LDA gives Os6Sc2C [Fm-3m] a cell volume per atom of 13.7 Å3/atom.

PBE predicts that YBeI [P-3m1] has a crystal density of 4.36 g/cm³, a formation energy with respect to competing phases of 31 meV per atom, an E_coh of 3.76 eV per atom and a total density of states (TDOS) at EF of 0.60 per eV per atom.

DD-RSH-CAM with spin-orbit coupling gives BaCd2P2 [P-3m1] a computed bandgap energy of 1.52 eV. Experiment gives it a band gap of 1.46 eV (powder, photoluminescence).

r2SCAN predicts that TlAuPd2 [I4/mmm] has a net magnetization of 0.00 μ_B/atom.

r²SCAN+rVV10 predicts that Tl5Ca2N [P-3m1] has a net magnetization of 0.00 μ_B/atom.

r2SCAN gives lithium sodium sulfate [P1] a formation energy with respect to competing phases of 61 meV per atom.

r²SCAN+rVV10 gives KMgHF2 [P4mm] a heat of formation of -2.54 eV per atom.

r2SCAN gives Al3ZnPd4 [R-3m] a net magnetization of 0.00 μ_B/atom.

rev-vdW-DF2 predicts that potassium triiodide [C2/m] has a crystal density of 4.02 g/cm³.

r²SCAN+rVV10 predicts that MgKP [P4/nmm] has a crystal density of 2.13 g/cm³, a formation energy with respect to competing phases of -173 meV per atom and an E_coh of 2.92 eV per atom.

r2SCAN predicts that HgAg [Pnma] has a cell volume per atom of 19.8 Å3/atom.

PBEsol predicts that ZnMo3Ti4 [Im-3m] has a logarithmic average phonon frequency ω_log of 16.4 meV, a clean-limit London penetration depth of 50 nm, a clean-limit coherence length of 21 nm, a superconducting gap variation over the Fermi surface of 43 % and a λep⟨(ħω)²⟩ of 379 meV².

r²SCAN, of the electrons alone, at long wavelengths predicts that TlTaBr5Cl3 [P1] has a birefringence of 0.381 and a RI of 2.102.

r²SCAN+rVV10 gives ordered Rb0.5K0.5GeCl3 [P2_1/m] a computed bandgap energy of 3.93 eV.

PBEsol gives PdBaH3 [I4/mcm] a heat of formation of -0.56 eV per atom.

phonons alone in PBEsol, at 300 K gives dicobalt phosphide [Fm-3m] an electron λ_mfp(300 K) of 17.5 nm.

r2SCAN gives In3MgSr [I-4m2] a frequency of the highest optical mode at q = 0 neglecting LO–TO splitting of 203 cm⁻¹, a minimum optical vibrational frequency of 52 cm⁻¹ and an in-phase vibration frequency of Sr and its periodic replicas of 81 cm⁻¹.

r2SCAN predicts that Li4Pt3Bi3 [Imm2] has a crystal density of 10.61 g/cm³, an E_coh of 3.55 eV per atom and a total density of states (TDOS) at EF of 0.37 per eV per atom.

HSE06 predicts that GaScHgI6 [P312] has a computed Eg^dir of 1.61 eV.

r2SCAN gives BiMg4LiSb2 [R-3m] a computed Eg^dir of 1.54 eV.

a calculation of effective masses (r²SCAN on HSE06's structure, without spin-orbit coupling) predicts that Cu2LuSe2I [R3m] has a ⟨mh*⟩ of 0.894 mₑ, an electron effective mass for density of states calculations of 3.523 mₑ, an electron effective mass in the lightest direction of 0.434 mₑ, an effective electron mass mn* in the direction of largest mass of 22.752 mₑ, a splitting between the lowest and next conduction bands at the conduction band minimum of 1.04 eV and a m*_DOS,h of 1.739 mₑ.

r2SCAN gives Ta3Li4Na5S12 [I-42m] (remark: without LO-TO splitting) a highest phonon wavenumber at q = 0 (without LO–TO splitting) of 443 cm⁻¹.

PBEsol gives Hf2AuN [P63/mmc] a crystal density of 15.19 g/cm³ and a total density of states (TDOS) at EF of 0.31 per eV per atom.

r2SCAN predicts that Lu3IrSiTe2 [R3m] has a heat of formation of -1.30 eV per atom.

r²SCAN with the coupling to phonons gives ScYS2 [R-3m] an electronic specific heat coefficient γ calculated with r2SCAN of 8.16 mJ/(mol K²).

r²SCAN+D4 gives MoTiS [P4/nmm] a localized surface plasmon resonance quality factor −ε1/ε2 at 633 nm of 0.00, a reflectivity at 633 nm of 49 %, a flat-surface solar absorptance of 46 % and a visible light transmittance of a film 10 nm thick of 22 %.

PBEsol's harmonic phonons gives PbMg2P2 [P-3m1] a band-gap ZPR (fixed lattice) of -34 meV and a ΔEg(300 K) at fixed lattice parameters of -64 meV.

r²SCAN+rVV10 gives ordered Ga0.5Al0.5Cl2 [I4_1/a] a crystal density of 2.55 g/cm³, a formation energy with respect to competing phases of 37 meV per atom and an E_coh of 3.51 eV per atom.

r²SCAN+rVV10 gives Zr3NaTe3 [P6_3/m] a cell volume per atom of 28.9 Å3/atom.

G0W0 with spin-orbit coupling predicts that monoclinic zinc orthoborate has a computed bandgap energy of 5.76 eV.

r2SCAN gives CdCu2Zr2 [P4/mbm] a cell volume per atom of 17.9 Å3/atom.

PBEsol with the coupling to phonons predicts that Al2Ba2GeSi [Imm2] has an electronic specific heat coefficient γ of 15.09 mJ/(mol K²).